Calculated properties

## Na$_{3}$NpO$_{4}$ in #69
PBEsol results
a-axis lattice constant: 6.606 Å
b lattice parameter: 9.627 Å
c: 13.20 Å
crystallographic density D$_{x}$: 5.854 g/cc
nearest-neighbor distance averaged over all atoms: 2.201 Å
measured: a = 6.673 Å (295 K, powder XRD, on the paper's own axes)

## ZnGa$_{5}$ in #65
HSE06 results
remark: doubtful: it includes the strain energy of another functional's geometry
formation energy per atom: 0.07 eV per atom

## MgHg$_{2}$Se$_{3}$ in #9
TM results
V/N: 28.0 Å^3/atom

## ZrW$_{2}$MoC$_{4}$ in #12
r2SCAN results
V/N: 11.0 Å^3/atom